First-principles data

We ran WC on orthorhombic HfCo<sub>5</sub>NiGe<sub>6</sub> in Cmm2 (under 5 GPa pressure) and found that its magnetic moment is 0.03 μB/atom. When orthorhombic Cr<sub>2</sub>HfZrN<sub>4</sub> in Cmmm (-4.5% biaxial strain parallel to (001), zero out-of-plane strain) is calculated with SevenNet-l3i5 (machine-learned potential), the energy relative to the unstrained cell is 85.03 meV/atom and the mean in-plane stress, positive in tension is -31.06 GPa. We ran PW91 on tetragonal Pb<sub>2</sub>TiNbO<sub>6</sub> in P4/mmm (uniaxially strained by -1.5% along [110]) (remark: doubtful) and found that its energy relative to the unstrained cell is 1.506 meV/atom. We ran GGA-PBEsol on orthorhombic KScTi<sub>2</sub>O<sub>6</sub> in Pmm2 (under 5 GPa pressure) and found that its lattice constant a is 3.351 Å, its lattice constant b is 7.425 Å, its lattice constant c is 4.740 Å, its density is 3.883 g/cm³, its mean distance to the nearest neighbour is 1.934 Å and its shortest distance from K to its first shell of neighbours is 2.506 Å. When monoclinic Pt<sub>2</sub>Ni<sub>2</sub>GeSi<sub>3</sub> in Pm (uniaxially strained by +1% along [010]) is calculated with r²SCAN, the calculated band gap is 0.00 eV. We ran AM05 on tetragonal Pt<sub>5</sub>TlSi in P4/mmm and found that its density of states within about 0.2 eV of the Fermi level is 0.463 states/eV per atom. When orthorhombic TiTaRuCo<sub>5</sub> in Pmm2 is calculated with MACE-MPA-0 (machine-learned potential), the shear modulus (Hill average) is 91.32 GPa, the Young's modulus (Hill average) is 239.7 GPa, the Poisson's ratio (Hill average) is 0.313, the longitudinal speed of sound in a polycrystal is 5.661 km/s, the transverse speed of sound in a polycrystal is 2.956 km/s and the elastic Debye temperature is 425.3 K. When trigonal Ga<sub>2</sub>PAs in P3m1 (+2.4% (0001) biaxial strain) is calculated with GW (G₀W₀@PBE), the calculated band gap is 0.99 eV. When unstrained Ga2PAs (alloy, F-43m) is measured, the band gap is 2.0 eV (300 K). When tetragonal PbGe<sub>3</sub>Se<sub>3</sub>Te in P4/mmm is calculated with MACE-MPA-0 (machine-learned potential), the volume is 26.0 Å³/atom. We ran PET-MAD-S 1.6 (machine-learned potential) on Na3Cl2I in P-3m1 and found that its volume is 25.5 Å³/atom. We ran SevenNet-0 (machine-learned potential) on rhombohedral MgB<sub>2</sub>TiO<sub>6</sub> in R-3 (+1.6% biaxial strain parallel to (11-20), zero out-of-plane strain) and found that its energy relative to the unstrained cell is 4.176 meV/atom and its mean in-plane stress, positive in tension is 4.289 GPa. When H4MgZnO4 in C2/m is calculated with PBE+D3(BJ), the electron effective mass is 0.38 m_e.